WHfO5 (Amm2, #38) by PBE → ΔEf -2.59 eV per atom
4H-zinc monosulfide, started as P63mc by PET-OMat-S (machine-learned potential) → volume per atom 20.2 Å3/atom [lab value: volume = 19.81 Å³/atom (4-layer polytype, diffraction)]
alpha-calcium orthosilicate (P-3m1, #164) by MACE-MPA-0 (machine-learned potential) → volume per atom 13.4 Å3/atom [lab value: Ca2SiO4 (P21/c): volume = 12.32 Å³/atom (diffraction)]
InSbTe3, sheet, +0.8% biaxial strain in its plane by MS2 → strain energy Es 0.666 meV per atom, average in-plane stress (tensile positive) 0.608 N/m
GaIn2AlAs4 (P-42m, #111), -0.8% uniaxial strain along [001] by r2SCAN → mean lateral strain ε_lat 0.273 %
sigma-phase AlTa2, +1% uniaxial strain along [110] by PBEsol → density of states within about 0.4 eV of the Fermi energy 0.632 states/eV per atom, strain energy Es 1.347 meV per atom, uniaxial stress (+ tensile, − compressive) 2.614 GPa
ordered Zr0.25Ti0.75Si2 (C222, #21), -1% uniaxial strain along [100] by PBEsol → density of states within about 0.4 eV of the Fermi energy 0.342 states/eV per atom, strain energy Es 1.693 meV per atom, uniaxial stress (+ tensile, − compressive) -3.362 GPa
ordered Ge1.5Si1.5N4 (C2, #5), -1% uniaxial strain along [100] by PBE → effective mass of electrons 0.35 m0
Ag2HgI4 (silver mercuric iodide) (I-4, #82) by HSE06@PBE → calculated Eg 2.17 eV [lab value: Ag2HgI4 (I-4): band gap = 2.45 eV (nanostructure, diffuse reflectance)]
HgCd2F6 (P-3m1, #164), +3% biaxial strain in the (0001) plane, other dimensions held by LDA → hole conductivity effective mass (directional harmonic mean) 7.672 m0
Cu2InGaO4 (P-3m1) by WC (remark: doubtful) → hole conductivity effective mass (directional harmonic mean) 2.950 m0
Zr2TaN3 (I4/mmm, #139) by r2SCAN → a 3.199 Å, unit cell dimension c 13.56 Å, volumetric mass density 9.698 g/cm³, average nearest-neighbour interatomic distance 2.233 Å, shortest Ta–neighbor distance in the first coordination shell 2.244 Å, largest Ta–ligand distance in the first coordination shell 2.262 Å
AlIn3P2As2 (Pmm2, #25), Pm order by PET-OMat-S (machine-learned potential) → energy relative to the Pmm2 ordering -2.963 meV per atom
MoVTe4 (P-6m2, #187), on the lattice of WMoTe4 by PBE → magnetization M 0.16 Bohr magnetons per atom
H2CdGeO4 (Pm, #6) by PBEsol (remark: without LO-TO splitting) → ω_max(Γ) 2214 cm-1
wurtzite-derived magnesium germanium nitride, -2.25% biaxial strain in the (001) plane, other dimensions held by PBE (remark: without LO-TO splitting) → ω_max(Γ) 778 cm-1
ZrHf2S3Se3, sheet, +2% uniaxial strain along a shortest lattice vector, other dimensions held by HSE06@PBE → ionization potential (IP) 6.36 eV
ordered Sn0.75Ge0.25O2 (C2/m, #12), +3% biaxial strain in the (001) plane by CHGNet 0.3.0+D3(BJ) (machine-learned potential) → volume per atom 11.8 Å3/atom
TaZrSi2 (P2_1/m, #11) by LDA → density of states within about 0.2 eV of the Fermi energy 0.463 states/eV per atom
WNbCo2O8 (C2/m, #12) by PBE+U → largest atomic spin magnetic moment 2.920 Bohr magnetons
VLaCsO4 (P4/nmm, #129) by PBE+U → ΔEf -2.90 eV per atom
ordered Sc0.5Ga0.5N (R-3m, #166), -3% uniaxial strain along [11-20] by SevenNet-l3i5 (machine-learned potential) → volume per atom 10.6 Å3/atom
In2GaP3 (P3m1) by PET-OMat-S (machine-learned potential) → c44 31.26 GPa
ordered Zn0.5Hg0.5Se (P-4m2, #115) by PET-OMAD-S (machine-learned potential) → ΔEf -0.42 eV per atom